First-principles data

Experimentally, NiAl (Pm-3m) has a volume of 11.96 Å³/atom (diffraction). NiAl (nickel monoaluminide) in #191 was studied in HSE06, where its volume equals 14 Å³ per atom.
Within BEEF-vdW, Pd₂NbCd in #123 is found to have a volume of 17 Å³ per atom.
Within r2SCAN+D3(BJ)-ATM, AlSc₂YO₆ in #146 is found to have a volume of 12 Å³ per atom.
Within LDA, HfMoSe2Te2 in P3m1 is found to have a volume of 23 Å³ per atom.
Ta₂BaS₆ in #162 was studied in r2SCAN, where its volume equals 27 Å³ per atom.
Within PBEsol, Al3PAsSb in Cm (at 0.5 GPa) is found to have a volume of 24 Å³ per atom.
Within r2SCAN+rVV10, ZnZr₂N in #12 is found to have a volume of 16 Å³ per atom.
Within SCAN+rVV10, LuAl in Pm-3m is found to have a volume of 21 Å³ per atom.
CuAgLa₂ in #123 was studied in r2SCAN+SOC, where its volume equals 26 Å³ per atom.
Within SevenNet-0 (machine-learned potential), Rh₂SrB₂N in #139 is found to have a volume of 13 Å³ per atom.
Within r2SCAN, YCu3Zn2 in Cmmm is found to have a volume of 15 Å³ per atom.
Mg5SSe4 in Immm (at 2 GPa) was studied in r2SCAN, where its volume equals 19 Å³ per atom.
Al₂InNP₂ in #44 (+1.5% biaxial strain in the (001) plane) was studied in PBEsol, where its volume equals 18 Å³ per atom.
Sn₂Sc₆N in #164 was studied in BLYP, where its volume equals 21 Å³ per atom.
Ru₃Zr₅ in #123 (-2.25% uniaxial strain along [110]) was studied in LDA, where its volume equals 18 Å³ per atom.
Hg2GeSiSb4 in I-4 was studied in mBEEF, where its volume equals 30 Å³ per atom.